Calculated properties

Formula	Symmetry	System	Method	Remark	Result	observed
VS₂H	R3m, no. 160	uniaxially strained by +2% along [11̄00]	G0W0+BSE	-	Eb^exc of the direct-exciton ground state 0.188 eV; BSE refractive index at 589 nm 3.965	-
In2Ti2O7	C2/m	-	HSE06+BSE	-	Eb^exc of the direct-exciton ground state 0.894 eV; lowest bright exciton energy 3.991 eV; BSE refractive index at 589 nm 2.118	-
CBr₄ (carbon tetrabromide)	I4̄2m, no. 121	at a pressure of 1 GPa	HSE06+BSE	-	Eb^exc of the direct-exciton ground state 1.591 eV	-
Kr (krypton)	Fm3̄m, no. 225	at a pressure of 6 GPa	HSE06+BSE	-	Eb^exc of the direct-exciton ground state 0.850 eV; lowest bright exciton energy 8.323 eV; BSE refractive index at 589 nm 1.729	Kr (solid, Fm-3m) at ambient pressure: exciton binding energy = 1.5 eV (single crystal, n=1 Frenkel exciton), refractive index = 1.367 (at 589 nm, 67 K)
C₇H₆N₂	P2₁, no. 4	at a pressure of 2 GPa	HSE06+BSE	-	Eb^exc of the direct-exciton ground state 1.110 eV; lowest bright exciton energy 3.271 eV; BSE refractive index at 589 nm 2.031	-
COS (carbonyl sulfide)	R3m, no. 160	at a pressure of 3 GPa	HSE06+BSE	-	Eb^exc of the direct-exciton ground state 2.892 eV; lowest bright exciton energy 4.931 eV; BSE refractive index at 589 nm 1.941	COS (R3m): refractive index = 1.574 (film, at 670 nm, 50 K, two-angle laser interferometry)
C₈H₆Br₄	P1̄, no. 2	-	HSE06+BSE	-	Eb^exc of the direct-exciton ground state 1.264 eV; lowest bright exciton energy 2.806 eV; BSE refractive index at 589 nm 2.052	-
CSe2	P42/mnm	+2.25% shear strain between [110] and [001]	HSE06+BSE	-	Eb^exc of the direct-exciton ground state 2.228 eV	-
wolframite-type ScTaO4	P2/c	+2.4% uniaxial strain along [010]	G0W0+BSE	-	Eb^exc of the direct-exciton ground state 0.644 eV; lowest bright exciton energy 5.871 eV; BSE refractive index at 589 nm 2.201	-
Li2ZnBr2I2	P1	-1% uniaxial strain along [010]	HSE06+BSE	-	Eb^exc of the direct-exciton ground state 0.651 eV; lowest bright exciton energy 3.892 eV; BSE refractive index at 589 nm 2.053	-
YOBr (yttrium oxybromide)	P4/nmm, no. 129	-	HSE06+BSE	-	Eb^exc of the direct-exciton ground state 0.467 eV; BSE refractive index at 589 nm 2.061	-
BaSnF₆ (barium hexafluorostannate)	Fm3̄m, no. 225	-	G0W0+BSE	-	Eb^exc of the direct-exciton ground state 3.338 eV; lowest bright exciton energy 7.878 eV; BSE refractive index at 589 nm 1.354	-
GaLuB₂O₆	R3̄, no. 148	(0001) biaxial strain, ε = -3%	HSE06+BSE	doubtful	Eb^exc of the direct-exciton ground state 1.742 eV; lowest bright exciton energy 5.580 eV; BSE refractive index at 589 nm 1.911	-
CdB₂C₈N₈	P3̄m1, no. 164	-	HSE06+BSE	-	Eb^exc of the direct-exciton ground state 2.979 eV; lowest bright exciton energy 5.766 eV; BSE refractive index at 589 nm 1.621	-
zircon-type hafnium silicate	-	uniaxially strained by +0.5% along [001]	HSE06+BSE	-	Eb^exc of the direct-exciton ground state 1.009 eV; lowest bright exciton energy 6.614 eV; BSE refractive index at 589 nm 2.020	-
Ga2S2Te	I41md	+1% uniaxial strain along [100]	HSE06+BSE	-	Eb^exc of the direct-exciton ground state 0.371 eV; BSE refractive index at 589 nm 2.734	-
AuCa₂O₂Cl	R3̄m, no. 166	-	HSE06+BSE	-	Eb^exc of the direct-exciton ground state 0.713 eV; lowest bright exciton energy 3.392 eV; BSE refractive index at 589 nm 2.229	-
t-lanthanum vanadate	-	(001) biaxial strain, ε = +0.75%	HSE06+BSE	doubtful	Eb^exc of the direct-exciton ground state 1.093 eV; lowest bright exciton energy 4.077 eV; BSE refractive index at 589 nm 2.095	-
2H-tin disulfide	P3̄m1, no. 164	[11̄00]–[112̄0] shear strain: +3.6%	HSE06+BSE	-	Eb^exc of the direct-exciton ground state 0.411 eV	-
Xe (xenon)	Fm3̄m, no. 225	-	G0W0+BSE	-	Eb^exc of the direct-exciton ground state 1.589 eV; lowest bright exciton energy 7.856 eV; BSE refractive index at 589 nm 1.488	Xe (solid, Fm-3m): exciton binding energy = 1.02 eV (depends on the exciton model applied), refractive index = 1.49 (40 K)
SNF₃	Pnma, no. 62	at a pressure of 4 GPa	HSE06+BSE	-	Eb^exc of the direct-exciton ground state 2.659 eV; lowest bright exciton energy 3.764 eV; BSE refractive index at 589 nm 1.648	-
C₈H₂₆Al₂N₄	P1̄, no. 2	at a pressure of 6 GPa	G0W0+BSE	-	Eb^exc of the direct-exciton ground state 0.799 eV; BSE refractive index at 589 nm 1.798	-
wurtzite beryllium oxide	-	uniaxially strained by -1.2% along [11̄00]	HSE06+BSE	-	Eb^exc of the direct-exciton ground state 0.662 eV; lowest bright exciton energy 9.027 eV; BSE refractive index at 589 nm 1.790	unstrained BeO (P63mc): refractive index = 1.724 (at 589 nm); unstrained BeO (wurtzite, P63mc): exciton binding energy = 175 meV
NbAg₃S₃Se	R3m, no. 160	-	HSE06+BSE	-	Eb^exc of the direct-exciton ground state 0.775 eV	-
CaSeO₃ (calcium selenite)	P2₁/c, no. 14	-	G0W0+BSE	-	Eb^exc of the direct-exciton ground state 1.183 eV; lowest bright exciton energy 5.305 eV; BSE refractive index at 589 nm 1.941	-
C₆H₂F₄ (tetrafluorobenzene)	P2₁/c, no. 14	-	HSE06+BSE	-	Eb^exc of the direct-exciton ground state 2.340 eV; BSE refractive index at 589 nm 1.774	-
ZrGa2F8	C2/m	-	G0W0+BSE	-	Eb^exc of the direct-exciton ground state 1.505 eV; lowest bright exciton energy 5.728 eV; BSE refractive index at 589 nm 1.574	-
LN-type zinc metatitanate	-	uniaxially strained by +3.6% along [0001], zero transverse strain	HSE06+BSE	-	Eb^exc of the direct-exciton ground state 0.547 eV; lowest bright exciton energy 4.237 eV; BSE refractive index at 589 nm 2.404	-
C₁₄H₂₄Sn₂	C2/m, no. 12	-	G0W0+BSE	-	Eb^exc of the direct-exciton ground state 2.392 eV; lowest bright exciton energy 6.623 eV; BSE refractive index at 589 nm 1.631	-
C₂HgN₂	I4̄2d, no. 122	at a pressure of 4 GPa	HSE06+BSE	-	Eb^exc of the direct-exciton ground state 1.236 eV; lowest bright exciton energy 5.056 eV; BSE refractive index at 589 nm 1.860	C2HgN2 (tetragonal, I-42d) at ambient pressure: refractive index = 1.645 (at 589 nm, single value for anisotropic crystal)
MgC₂ (magnesium acetylide)	P4₂/mnm, no. 136	(001)-plane biaxial strain: +1.6%, cell clamped out of plane	HSE06+BSE	-	Eb^exc of the direct-exciton ground state 0.461 eV; lowest bright exciton energy 3.805 eV; R at 589 nm 12.46 %; n(589 nm) 2.091	-
MgCdC2O6	R-3	on the lattice of MgFeC2O6	HSE06+BSE	-	Eb^exc of the direct-exciton ground state 2.640 eV; lowest bright exciton energy 5.611 eV; BSE refractive index at 589 nm 1.803	-